Calculated properties

According to PBEsol, hcp Cu [P63/mmc] (remark: doubtful) has a ρ of 9.316 g cm⁻³. In the lab, Cu (fcc, Fm-3m) shows a density of 8.93 g/cm³.

According to PBE, MoCoNiSi6 [Imm2] has a ρ of 5.032 g cm⁻³, a ⟨dNN⟩ of 2.347 Å, a cell length a of 3.647 Å, a b lattice parameter of 6.297 Å, a c-axis lattice parameter of 10.98 Å and an avg. NN distance at the Mo site (8 neighbors) of 2.563 Å.

At the PBE+D3(BJ) level, Al4Se3S [P3m1] shows a ρ of 3.287 g cm⁻³, a ⟨dNN⟩ of 2.420 Å, a cell length a of 3.687 Å, a c-axis lattice parameter of 16.17 Å and an avg. NN distance at the Al site (4 neighbors) of 2.456 Å.

At the PBE level, bismuth scandate [R3c] shows a ρ of 7.123 g cm⁻³, a ⟨dNN⟩ of 2.115 Å, a cell length a of 5.777 Å, a c-axis lattice parameter of 14.61 Å and an avg. NN distance at the Sc site (6 neighbors) of 2.142 Å.

At the PBE level, In3Ag5O4 [Cmmm] shows a ρ of 7.425 g cm⁻³, a ⟨dNN⟩ of 2.348 Å, a cell length a of 6.426 Å, a b lattice parameter of 7.762 Å, a c-axis lattice parameter of 8.499 Å and an avg. NN distance at the Ag site (2 neighbors) of 2.488 Å.

According to r2SCAN, Nb4Al3C6 [P63/mmc] has a ρ of 5.984 g cm⁻³, a ⟨dNN⟩ of 2.105 Å, a cell length a of 3.245 Å, a c-axis lattice parameter of 31.94 Å and an avg. NN distance at the Nb site (6 neighbors) of 2.293 Å.

At the PBEsol level, LiAu2 [P-3m1] shows a ρ of 14.10 g cm⁻³, a ⟨dNN⟩ of 2.685 Å, a cell length a of 2.823 Å, a c-axis lattice parameter of 6.839 Å and an avg. NN distance at the Au site (12 neighbors) of 2.844 Å.

At the PBEsol level, In2GaP3 [Imm2] shows a ρ of 4.617 g cm⁻³, a ⟨dNN⟩ of 2.421 Å, a cell length a of 4.049 Å, a b lattice parameter of 12.15 Å, a c-axis lattice parameter of 5.735 Å and an avg. NN distance at the P site (4 neighbors) of 2.483 Å.

According to PBE, SiTiN2 [R-3m] has a ρ of 4.976 g cm⁻³, a ⟨dNN⟩ of 1.990 Å, a cell length a of 2.779 Å, a c-axis lattice parameter of 15.56 Å and an avg. NN distance at the Si site (6 neighbors) of 1.907 Å.

At the PBE level, β-copper pyrophosphate shows a ρ of 3.855 g cm⁻³, a ⟨dNN⟩ of 1.621 Å, a cell length a of 7.178 Å, a b lattice parameter of 8.266 Å, a c-axis lattice parameter of 4.688 Å and a lattice parameter β (conventional cell) of 111.2 °. In the lab, Cu2P2O7 (C2/c) shows a density of 4.15 g/cm³.

At the PBEsol level, CuCo2 [P-3m1] shows a ρ of 9.379 g cm⁻³, a ⟨dNN⟩ of 2.411 Å, a cell length a of 2.465 Å, a c-axis lattice parameter of 6.105 Å and an avg. NN distance at the Cu site (12 neighbors) of 2.499 Å.

According to PBE+D3(BJ), HfS2 [Pa-3] has a ρ of 6.625 g cm⁻³, a ⟨dNN⟩ of 2.554 Å, a cell length a of 6.242 Å and a min. NN distance for Hf of 2.554 Å. As measured, HfS2 (P-3m1) has a density of 6.03 g/cm³.

At the PBE level, hawleyite (cadmium sulfide) shows a ρ of 4.596 g cm⁻³, a ⟨dNN⟩ of 2.569 Å, a cell length a of 5.932 Å and an avg. NN distance at the S site (4 neighbors) of 2.569 Å. Measurements on it find a density of 4.82 g/cm³ (cubic) and a = 5.832 Å (X-ray diffraction).

At the PBE level, GeSn3O8 [Cmmm] shows a ρ of 6.491 g cm⁻³, a ⟨dNN⟩ of 1.996 Å, a cell length a of 6.695 Å, a b lattice parameter of 6.725 Å, a c-axis lattice parameter of 6.328 Å and an avg. NN distance at the Sn site (6 neighbors) of 2.085 Å.

According to r2SCAN, Ta2O5 [Pbam] has a ρ of 6.064 g cm⁻³, a ⟨dNN⟩ of 1.863 Å, a cell length a of 5.643 Å, a b lattice parameter of 12.02 Å, a c-axis lattice parameter of 3.569 Å and a min. NN distance for Ta of 1.818 Å. When Ta2O5 (rhombic) is measured, the density is 8.2 g/cm³.

According to r2SCAN, CsSnI2Br [Imma] (C2/m order) has a ρ of 4.293 g cm⁻³, a ⟨dNN⟩ of 3.265 Å, a cell length a of 8.539 Å, a b lattice parameter of 12.47 Å and a c-axis lattice parameter of 8.507 Å.